{"formula": "CuAu-type copper indium selenide", "xc": "r²SCAN", "cell volume per atom [Å^3/atom]": 24.6, "measured": "CuInSe2 (I-42d): volume 24.26 Å³/atom (diffraction)"}
{"formula": "elpasolite Cs2KScCl6", "xc": "TPSS", "ΔHf [eV/atom]": -2.16}